DFT results

(0001) Sc4Pt2Ag surface (R-3m), 22.2 Å thick layer by r2SCAN → average nearest-neighbour interatomic distance 2.779 Å, z_max − z_min of the slab's atomic positions 20.60 Å, shortest interatomic distance 2.726 Å
(101) Ti4CoBi2 surface (I4/mcm), 8.7 Å thick layer by r2SCAN → work function 3.8 eV
(010) Pd8AuSn2 surface (Immm), 10.8 Å thick layer by PBEsol → surface energy 1.6 J m-2
A15 Nb3Sn (Pm-3n), Ca substituting for Sn, 1 in 8 by r2SCAN → DOS within ~0.4 eV of E_F 1.042 states/eV per atom
Sc2Ni3Sn2 (R3m), neutral Sc vacancy (13-fold site), 28-atom cell by GAM → DOS within ~0.4 eV of E_F 0.720 states/eV per atom
Y3Ag2Al7 (C2/m), Ga(Al) defect (6-fold site), 1 in every 21 substituted by r2SCAN → DOS within ~0.4 eV of E_F 0.335 states/eV per atom
(100) VO2 surface (P-1), 9.2 Å thick layer by HSEsol → calculated energy band gap 1.5 eV [lab value: bulk VO2 (P-1): band gap 0.6 eV (infrared micro-reflectance and micro-ellipsometry)]
Sn6As2Se3S (P-1), neutral Se vacancy (site 2 of 2), 36-atom cell by GAM → DOS within ~0.4 eV of E_F 0.326 states/eV per atom
ScPd5In4 (P4/mmm), O(i)⁰ defect, calculated in a cell of 40 atoms by r2SCAN → DOS within ~0.4 eV of E_F 0.358 states/eV per atom
(001) Sn3Se4 surface (C2/m), 18.6 Å thick layer by PBEsol → surface energy 0.5 J m-2
(10-11) Al surface (R-3m), 12.2 Å thick layer by vdW-DF-cx → DOS within ~0.2 eV of E_F 0.436 states/eV per atom
(11-20) SrGe2 surface (R-3m), 8.2 Å thick layer by PBEsol → electron affinity 3.3 eV
Ir3Sn4 (R-3m) by r2SCAN → cell parameter a 4.171 Å, cell parameter along the c axis 28.35 Å, mass per unit volume 12.27 g/cc, average nearest-neighbour interatomic distance 2.680 Å, shortest interatomic distance 2.640 Å
ordered ZnSn0.5Ge0.5As2 (I-4), Pb(Sn) defect, 1 in every 5 substituted by r2SCAN → calculated largest E_g near the Fermi energy 0.374 eV, calculated energy gap between occupied and unoccupied states 0.374 eV
(010) Sr2LuBiO6 surface (P21/c), 5.9 Å thick layer by HSE12s+SOC → calculated energy band gap 2.8 eV
V3Mo5 (P4/mmm) by r2SCAN → cell parameter a 3.085 Å, cell parameter along the c axis 12.31 Å